Calculated properties

Formula; Symmetry; System; observed; Method; Remark; Result
GaAgPdPt; #99; zinc-on-platinum substitution, dopant: Zn, 10%; -; r2SCAN meta-GGA; -; DOS near EF (about ±0.4 eV) 0.287 states/eV per atom
BiMg5; #189; -; -; OFR2; doubtful; DOS near EF (about ±0.2 eV) 0.517 states/eV per atom
Ni6Zn2C; P4/mmm; B substituting for C, 1 in 4; -; DFT (PBEsol); -; "unit-cell edge length a 3.718 angstrom; c-axis length 6.873 angstrom; ⟨d⟩ from the doped site to its 6 NNs 1.886 angstrom; atomic volume change ΔΩ/Ω0 0.362 %"
Sb2SeTe2; C2/m; sheet, 2 layers; -; DFT-LDA; -; conduction band minimum below the vacuum level 4.9 eV
L1₂-ordered AgPt3; -; lithium-on-platinum substitution, dopant: Li, 4.17%; -; r2SCAN meta-GGA; -; "unit-cell edge length a 3.962 angstrom; ⟨d⟩ from the doped site to its 12 NNs 2.776 angstrom; atomic volume change ΔΩ/Ω0 -0.386 %"
Mg5In2Ga; C2/m; neutral Ga vacancy, 32-atom cell; -; r²SCAN+SOC; -; DOS near EF (about ±0.4 eV) 0.372 states/eV per atom
(110)-oriented PdNb4Ta5 surface; #123; 9.3 Å thick film; -; rev-vdW-DF2; -; work function 4.9 eV
(10-10)-oriented V2Nb surface; #194; 13.1 Å thick film; -; PET-OMAD-S (machine-learned potential); -; surface formation energy 2.4 J m⁻²
Sb2STe2; #166; ultrathin sheet, 1-layer; -; r²SCAN+D3(BJ); -; conduction-band effective mass 0.12 m0
Ga2Ni3Mo; #123; -; -; DFT (PBEsol); -; atomic volume 12 Å³/atom
PtSnO4; #10; -; -; r2SCAN meta-GGA; -; "unit-cell edge length a 4.623 angstrom; b-axis lattice constant 3.197 angstrom; c-axis length 4.665 angstrom"
YIr2B2; Fddd; (010) surface, 9.2 Å film; -; DFT (PBEsol); -; DOS near EF (about ±0.2 eV) 0.432 states/eV per atom
Ga5Al3Te3Se5; P3m1; P substituting for Se (site 5 of 5), 1 in 15; -; DFT-LDA; -; calculated E_LUMO − E_HOMO 0.000 eV
RuCoZr2Hf2Si4; #8; -; -; r2SCAN meta-GGA; -; calculated band gap 0.0 eV
Bi2MgO6; #136; fluorine-on-oxygen substitution (site 1 of 2), on 1 of 24 sublattice sites; -; SevenNet-l3i5 (machine-learned potential); -; substitution energy E_sub -2.2 eV
θ-tantalum mononitride; #187; rhenium-on-tantalum substitution, on 1 of 18 sublattice sites; -; HSE06 hybrid DFT; -; DOS near EF (about ±0.4 eV) 0.087 states/eV per atom
(101)-oriented Cu8Si surface; #139; 13.1 Å thick film; -; SOGGA; -; work function 4.5 eV
CoV3; #223; aluminum-on-vanadium substitution, on 1 of 24 sublattice sites; -; BEEF-vdW; -; DOS near EF (about ±0.4 eV) 1.064 states/eV per atom
ordered Mg0.5Hg0.5I; #166; -; -; DFT (PBEsol); without LO-TO splitting; highest-frequency Γ mode without LO–TO splitting 284 cm^-1
(110)-oriented InIr2W surface; #123; 16.1 Å thick film; -; HSE06 hybrid DFT; doubtful: it includes the strain energy of another functional's geometry; surface formation energy 2.3 J m⁻²
Ti6NO2; #162; -; -; MACE-MPA-0 (machine-learned potential); -; "elastic stiffness coefficient c44 101.0 GPa; VRH Poisson's ratio 0.275; longitudinal acoustic velocity (polycrystalline average) 7.981 km/s; polycrystalline transverse sound velocity 4.444 km/s; Debye temperature from elastic wave velocities 639.1 K"
Cs2CoS2F; P-3m1; -; -; HSE06 hybrid DFT; -; atomic volume 22 Å³/atom
Ta2Te3; #12; -; volume = 25.83 Å³/atom (diffraction); rVV10; -; atomic volume 27 Å³/atom
Al2CoHf; #123; neutral cobalt self-interstitial, 32 atoms/cell; -; DFT (PBEsol); -; "DOS near EF (about ±0.4 eV) 0.639 states/eV per atom; DOS spin polarization near EF -4.42 %; maximum spin magnetic moment on a single atom 0.416 Bohr magnetons"
Ir4Sb4TeS3; R3; -; -; MACE-MPA-0+D3(BJ) (machine-learned potential); -; "GH 80.93 GPa; Young's modulus (Voigt–Reuss–Hill average) 207.9 GPa; maximum zone-centre vibrational frequency of the computational cell 321.3 cm^-1; mixing enthalpy with respect to P213 IrSbTe and P213 IrSbS 42.59 meV/atom; VRH Poisson's ratio 0.284; longitudinal acoustic velocity (polycrystalline average) 5.039 km/s"
Al7NiRu6; #148; zinc-on-aluminum substitution (next to 1 Ni and 7 Ru), on 1 of 14 sublattice sites; -; optB88-vdW; -; DOS near EF (about ±0.4 eV) 0.708 states/eV per atom
VRu3; Pm-3m; (111) surface, 8.7 Å film; -; HSE06 hybrid DFT; -; DOS near EF (about ±0.2 eV) 0.710 states/eV per atom
(110)-oriented Fr2TeS2 surface; #36; 19.2 Å thick film; -; r²SCAN+rVV10; -; ionization potential (IP) 3.6 eV
(010)-oriented arsenopyrite-type FeAsTe surface; -; 12.1 Å thick film; -; v2-sregTM; -; conduction band minimum below the vacuum level 4.8 eV
ZnBe2Te3; #9; -; -; HSE06 hybrid DFT; -; atomic volume 24 Å³/atom
wolframite indium orthotantalate; -; -; -; HSE12s; -; "calculated maximum bandgap in the neighbourhood of the Fermi energy 5.634 eV; calculated E_LUMO − E_HOMO 5.634 eV"
Zn2HgTe3; #119; -; -; PET-MAD-S 1.6 (machine-learned potential); -; atomic volume 31 Å³/atom